DFT results

Al5PAs4 (R3m)
functional: PET-OMat-S (machine-learned potential)
bulk modulus: 70 GPa

RuNiSi2 (Pmn21)
functional: MACE-MPA-0 (machine-learned potential)
bulk modulus: 190 GPa

trigonal SnSSe (P3m1), using the ZrSSe cell parameters
functional: PET-OMAD-S+D3(BJ) (machine-learned potential)
bulk modulus: 52 GPa

WO3 (Pm-3m)
functional: PBE
bulk modulus: 235 GPa
experiment: WO3 (P21/c): bulk modulus = 27 GPa

γ-germanium telluride (Pnma)
functional: LDA
remark: doubtful: this method may have relaxed the cell to another structure than the given one
bulk modulus: 53 GPa
experiment: GeTe (R3m): bulk modulus = 36.7 GPa (resonant ultrasound spectroscopy at room temperature)

RuCu3 (Cmmm)
functional: PET-OMat-S (machine-learned potential)
bulk modulus: 175 GPa

cubic tetrairon nitride (Fe$_{4}$N) (Pm$\bar{3}$m)
functional: LDA
bulk modulus: 276 GPa
experiment: bulk modulus = 144.4 GPa (cubic, powder, 300 K, synchrotron XRD in diamond anvil cell)

chloromagnesite (magnesium chloride)
functional: r²SCAN+D4
bulk modulus: 22 GPa

cubic cesium bromide (CsBr) (Pm$\bar{3}$m), using the TlBr cell parameters
functional: PBEsol
bulk modulus: 51 GPa
experiment: unstrained CsBr (phase not stated): bulk modulus = 15.8 GPa (298 K, adiabatic, from single-crystal elastic constants, ultrasonic)

tetragonal ZrWMnOs (I$\bar{4}$m2)
functional: PET-OMat-S (machine-learned potential)
bulk modulus: 213 GPa

NbRuCo2 (P4/mmm)
functional: PET-OMat-S (machine-learned potential)
bulk modulus: 224 GPa

Bi2RuScO6 (bismuth ruthenium scandium oxide) (R3)
functional: MACE-MPA-0 (machine-learned potential)
bulk modulus: 96 GPa

cubic Sc$_{3}$NbN$_{4}$ (Pm$\bar{3}$m)
functional: PBEsol
bulk modulus: 248 GPa

orthorhombic Ta$_{5}$TiC$_{3}$N$_{3}$ (Imm2)
functional: PET-OMat-S (machine-learned potential)
bulk modulus: 275 GPa

rock-salt InN (Fm-3m)
functional: LDA
bulk modulus: 183 GPa
experiment: bulk modulus = 170 GPa (rocksalt)

tetragonal La$_{3}$FeAl$_{2}$O$_{9}$ (P4/mmm)
functional: PET-OMat-S (machine-learned potential)
bulk modulus: 157 GPa

face-centered cubic platinum
functional: PBE
bulk modulus: 253 GPa
experiment: bulk modulus = 278.3 GPa (fcc)

rock-salt tin selenide
functional: PBEsol
bulk modulus: 55 GPa
experiment: SnSe (Pnma): bulk modulus = 31 GPa (isothermal)

cubic hafnium carbide (HfC) (Fm$\bar{3}$m), using the TiC cell parameters
functional: MACE-MPA-0 (machine-learned potential)
bulk modulus: 543 GPa
experiment: unstrained HfC (B1 NaCl, Fm-3m): bulk modulus = 242 GPa (298 K)

trigonal In$_{2}$YAlN$_{4}$ (P3m1)
functional: SevenNet-0 (machine-learned potential)
bulk modulus: 118 GPa

rhombohedral SnSi$_{4}$C$_{5}$ (R3m)
functional: PET-OMAD-S (machine-learned potential)
bulk modulus: 191 GPa

trigonal HfMoN$_{2}$ (P$\bar{3}$m1)
functional: PET-OMat-S (machine-learned potential)
bulk modulus: 274 GPa

beta-molybdenum disilicide (P6$_{2}$22)
functional: MACE-MPA-0 (machine-learned potential)
bulk modulus: 261 GPa
experiment: MoSi2 (tetragonal, I4/mmm): bulk modulus = 188.7 GPa (298 K, sample density 5.966 g/cm3, about 95% dense)

rhombohedral SnHgSeTe (R3m)
functional: LDA
bulk modulus: 61 GPa

RuAl2 (I4/mmm)
functional: PBEsol
bulk modulus: 179 GPa

tetragonal Cd$_{2}$SeTe (P$\bar{4}$m2)
functional: Stillinger-Weber (force field)
bulk modulus: 47 GPa

Cd3SeTe2 (P3m1), on the lattice of Hg3SeTe2
functional: PET-OMat-S+D3(BJ) (machine-learned potential)
bulk modulus: 38 GPa

B3 aluminum antimonide
functional: PW91
bulk modulus: 50 GPa
experiment: bulk modulus = 58.2 GPa

SrMnCoAs2 (I-4m2)
functional: MACE-MPA-0 (machine-learned potential)
bulk modulus: 62 GPa

monoclinic CoPd$_{2}$NiGe$_{4}$ (Pm)
functional: MACE-MPA-0 (machine-learned potential)
bulk modulus: 126 GPa

trigonal Mg$_{6}$SSe$_{4}$Te (P3m1)
functional: PET-OMat-S (machine-learned potential)
bulk modulus: 43 GPa

bcc Fe (Im-3m)
functional: SevenNet-l3i5 (machine-learned potential)
bulk modulus: 103 GPa
experiment: bulk modulus = 168.3 GPa (300 K)